[PBEsol] fluorite-type LuH₂ (Fm-3m, No. 225), ε_biax = +0.75% in the (110) plane: density of states within about 0.2 eV of the Fermi level = 0.193 states/eV per atom, mean Fermi velocity = 7.173 10⁵ m/s, energy relative to the unstrained cell = 0.750 meV/atom, mean in-plane stress, positive in tension = 1.565 GPa
[PBE+U] Lu₂CrFeO₆ (P2₁/c, No. 14): lattice constant a = 5.217 Å, lattice constant b = 5.554 Å, lattice constant c = 9.229 Å, β of the conventional cell = 124.4 °
[optB88-vdW] Sc₂GaAlO₆ (P-6m2, No. 187), uniaxially strained by +2.4% along [11-20], zero transverse strain: theoretical smallest direct gap = 3.307 eV
[PBEsol] RbAg₂I₃ (Cmcm, No. 63): mean electron mass = 0.25 electron masses
[PBEsol] In₂CS (P3m1, No. 156) (remark: doubtful): shear modulus (Hill average) = 30.94 GPa, Young's modulus (Hill average) = 81.37 GPa, elastic constant C11 = 134.8 GPa, elastic constant C12 = 61.95 GPa, elastic constant C13 = 32.79 GPa, elastic constant C33 = 136.5 GPa
[SevenNet-0 (machine-learned potential)] Ga4AlP5 (Cm), +1% biaxial strain in the (001) plane: volume = 21 Å³ per atom
[mBJ] Ga₃AlSb₄ (Pmm2, No. 25) (remark: doubtful): mean electron mass = 0.15 electron masses
[PBE] Na₃HfF₈ (Cmcm, No. 63): volume = 16 Å³ per atom
[HSE06] MgNiTi2O6 (R3), +2% biaxial strain in the (0001) plane: theoretical band gap = 4.4 eV
[PBEsol] WSeTe, two-dimensional (2D) nanosheet, both in-plane lattice constants changed by -1% (remark: doubtful): ionization potential = 5.3 eV
[PBEsol] Ba3GeTe4 (Pm-3m): hole mass (harmonic mean over directions) = 0.362 m_e, shear modulus (Hill average) = 17.22 GPa, Young's modulus (Hill average) = 44.19 GPa, elastic constant C11 = 84.95 GPa, elastic constant C12 = 8.34 GPa
[PET-OMat-S+D3(BJ) (machine-learned potential)] Mg₂PI (R3m, No. 160): elastic constant C44 = 4.19 GPa, Poisson's ratio (Hill average) = 0.352
[PBE] ZrTi₂VC₄ (Pmmm, No. 47): density of states within about 0.2 eV of the Fermi level = 0.322 states/eV per atom
[PW91] Bi₄PO₄I (C2/m, No. 12): theoretical smallest direct gap = 0.466 eV
[PBE] Mn4GaP8 (I41/a): net moment = 0.0 μB per atom
[PBE] Zn₂TeSe (P-4m2, No. 115), (100) in-plane biaxial strain of +1%, no out-of-plane cell relaxation (remark: doubtful): mean electronic relative permittivity = 8.488
[PBE+D3(BJ)] Na₂S (Fm-3m, No. 225): lowest optical phonon at the zone centre (negative if imaginary) = 198.0 cm⁻¹
[mBJ] InSc2Al3N6 (Amm2): theoretical band gap = 2.5 eV
[GFN1-xTB (tight binding)] Ga₅AlP₆ (Pm, No. 6), ε_biax = +3% in the (001) plane: volume = 23 Å³ per atom
[PBE] rhombohedral Sb (R-3m), +1.5% uniaxial strain along [11-20]: mean transverse strain = -0.500 %
[PBE] TiTaRuPt (Pmmm, No. 47): energy of formation = -0.6 eV per atom
[LDA] Zr₃GeO₈ (I-42m, No. 121): volume = 11 Å³ per atom [experimental value: volume = 10.91 Å³/atom (diffraction)]
[PBE] AlCo (Pm-3m, No. 221), constrained to the TiCo lattice: density of states within about 0.2 eV of the Fermi level = 0.562 states/eV per atom, mean Fermi velocity = 2.438 10⁵ m/s, shear modulus (Hill average) = 65.20 GPa, Young's modulus (Hill average) = 158.1 GPa, elastic constant C11 = 147.0 GPa, elastic constant C12 = 64.12 GPa [experimental value: unstrained AlCo (B2, Pm-3m): Young's modulus = 294 GPa]
[EAM (force field)] Co₃Ag (Imm2, No. 44), +4.5% shear deformation between [001] and [010]: energy relative to the unstrained cell = 0.701 meV/atom, shear stress = 0.391 GPa